Calculated properties

## rhombohedral nickel carbide, Ta_Ni, doped with 4.17% tantalum
MS-B86bl results
density of states N(E) averaged over approximately EF ± 0.4 eV: 0.587 states/eV per atom

## WTa2Ge3Si3 (space group C2)
r²SCAN results
density of states N(E) averaged over approximately EF ± 0.4 eV: 0.274 states/eV per atom

## Ir6HfSi4 (space group P-6m2), V_Ir⁰ (12-fold site), cell size N_atoms = 33
r²SCAN results
density of states N(E) averaged over approximately EF ± 0.4 eV: 0.355 states/eV per atom

## Pt5Rh6Ta (space group Cmmm), V_Pt⁰ (site 2 of 3), cell size N_atoms = 36
OFR2 results
density of states N(E) averaged over approximately EF ± 0.4 eV: 1.162 states/eV per atom

## Cu3Pd5 (space group Cmmm), V_Pd⁰ (site 2 of 3), cell size N_atoms = 32
HISS results
density of states N(E) averaged over approximately EF ± 0.4 eV: 0.459 states/eV per atom

## Zr3Ru2Si4 (space group C2/m)
r²SCAN results
density of states N(E) averaged over approximately EF ± 0.4 eV: 0.473 states/eV per atom

## MoIr3 (space group P63/mmc), Ag substituting for Mo, 1 in 6
r²SCAN results
density of states N(E) averaged over approximately EF ± 0.4 eV: 0.585 states/eV per atom

## Ni3Mg2Si Laves phase, Si_Ni⁰, cell size N_atoms = 24
OFR2 results
density of states N(E) averaged over approximately EF ± 0.4 eV: 0.451 states/eV per atom

## tantalum disilicide (space group P3_212), Mg_Ta, 1 in every 9 substituted
HISS results
density of states N(E) averaged over approximately EF ± 0.4 eV: 0.212 states/eV per atom

## Cu2CoTi3S8 (space group R-3m), Br substituting for S (next to 1 Cu and 3 Ti), 1 in 16
r²SCAN results
density of states N(E) averaged over approximately EF ± 0.4 eV: 0.329 states/eV per atom
maximum site-projected spin moment: 1.951 Bohr magnetons

## UNiAs2 (space group P4/nmm), neutral H interstitial, 32-atom cell
N12 results
density of states N(E) averaged over approximately EF ± 0.4 eV: 1.432 states/eV per atom
electron spin polarization in an energy window around EF: 1.97 %
total magnetization of the cell: 0.267 Bohr magnetons
maximum site-projected spin moment: 1.719 Bohr magnetons

## perovskite calcium ferrate(IV) (space group Pnma)
HSE06 results
density of states N(E) averaged over approximately EF ± 0.4 eV: 0.086 states/eV per atom
electron spin polarization in an energy window around EF: 99.99 %
maximum site-projected spin moment: 3.608 Bohr magnetons
experiment: ordered moment 3.5 μB (for Fe, the larger of two Fe moments, in a spiral model, at 15 K, by neutron diffraction, on a powder)

## FeZr3 (space group P4/mmm)
LDA results
density of states N(E) averaged over approximately EF ± 0.4 eV: 1.148 states/eV per atom
electron spin polarization in an energy window around EF: -2.83 %
maximum site-projected spin moment: 0.887 Bohr magnetons

## Ga12FeY4 (space group Im-3m), V_Y⁰, cell size N_atoms = 34
r²SCAN results
remark: doubtful
density of states N(E) averaged over approximately EF ± 0.4 eV: 0.348 states/eV per atom
total magnetization of the cell: 4.173 Bohr magnetons

## L10 iron platinum, Cu_Fe, 1 in every 16 substituted
r²SCAN results
density of states N(E) averaged over approximately EF ± 0.4 eV: 0.598 states/eV per atom
electron spin polarization in an energy window around EF: -54.82 %
total magnetization of the cell: 54.12 Bohr magnetons
maximum site-projected spin moment: 3.361 Bohr magnetons

## MAX-phase AlTi2N, P_N, 1 in every 8 substituted
LDA results
density of states N(E) averaged over approximately EF ± 0.4 eV: 0.459 states/eV per atom

## RhLaAsO (space group P4/nmm)
r2SCAN+SOC results
density of states N(E) averaged over approximately EF ± 0.4 eV: 0.460 states/eV per atom

## TiNbRu2 (space group P4/mmm), Ta substituting for Nb, 1 in 8
r²SCAN results
remark: doubtful: the cells may differ in a second way, such as a distortion that only some of them made, so their differences needn't come from the stated change
density of states N(E) averaged over approximately EF ± 0.4 eV: 0.709 states/eV per atom

## NbZrHf2N4 (space group Pmm2)
r2SCAN+SOC results
density of states N(E) averaged over approximately EF ± 0.4 eV: 0.318 states/eV per atom

## CuCo3Sc4 (space group P4/mmm)
PBEsol results
density of states N(E) averaged over approximately EF ± 0.4 eV: 0.627 states/eV per atom
electron spin polarization in an energy window around EF: 1.17 %
maximum site-projected spin moment: 0.201 Bohr magnetons

## B2 iron monosilicide
AM05 results
density of states N(E) averaged over approximately EF ± 0.4 eV: 0.501 states/eV per atom

## Al2Pt3Mn (space group P4/mmm), Ni_Pt (next to 8 Al and 4 Pt), 1 in every 12 substituted
PBEsol results
density of states N(E) averaged over approximately EF ± 0.4 eV: 0.345 states/eV per atom
total magnetization of the cell: 0.000 Bohr magnetons
maximum site-projected spin moment: 3.704 Bohr magnetons

## AuPd4La2Sb3 (space group C222), Li_Pd (site 2 of 3), 1 in every 12 substituted
r²SCAN results
density of states N(E) averaged over approximately EF ± 0.4 eV: 0.389 states/eV per atom

## Sr4PtAg (space group P4/mmm), neutral Pt interstitial, 24-atom cell
HSEsol results
density of states N(E) averaged over approximately EF ± 0.4 eV: 0.458 states/eV per atom

## Nb3Ti5C4 (space group Cm), V_Ti⁰ (site 3 of 4), cell size N_atoms = 24
SOGGA results
density of states N(E) averaged over approximately EF ± 0.4 eV: 0.579 states/eV per atom

## Sb3Se4 (space group R-3m)
LDA results
density of states N(E) averaged over approximately EF ± 0.4 eV: 0.374 states/eV per atom

## ordered Ba1.5Ca0.5Mg (space group P4/mmm), V_Mg⁰, cell size N_atoms = 24
PBEsol results
density of states N(E) averaged over approximately EF ± 0.4 eV: 1.250 states/eV per atom

## Ni4PtCo2Fe (space group Pmmm), V_Co⁰, cell size N_atoms = 32
r²SCAN results
density of states N(E) averaged over approximately EF ± 0.4 eV: 0.761 states/eV per atom
electron spin polarization in an energy window around EF: -63.13 %
total magnetization of the cell: 38.84 Bohr magnetons
maximum site-projected spin moment: 3.150 Bohr magnetons

## CSi7 (space group P-4m2), V_C⁰, cell size N_atoms = 32
SCAN results
density of states N(E) averaged over approximately EF ± 0.4 eV: 0.074 states/eV per atom

## Co2Sr3O4Cl2 (space group I4/mmm)
r²SCAN results
density of states N(E) averaged over approximately EF ± 0.4 eV: 0.318 states/eV per atom
electron spin polarization in an energy window around EF: -68.85 %
maximum site-projected spin moment: 2.230 Bohr magnetons

## TaZr3Se8, V_Se⁰ (site 1 of 4) in a sheet, cell size N_atoms = 36
r²SCAN results
density of states N(E) averaged over approximately EF ± 0.4 eV: 0.318 states/eV per atom

## Ta3B2 (space group P4/mbm), F substituting for B, 1 in 12
PBEsol results
density of states N(E) averaged over approximately EF ± 0.4 eV: 0.289 states/eV per atom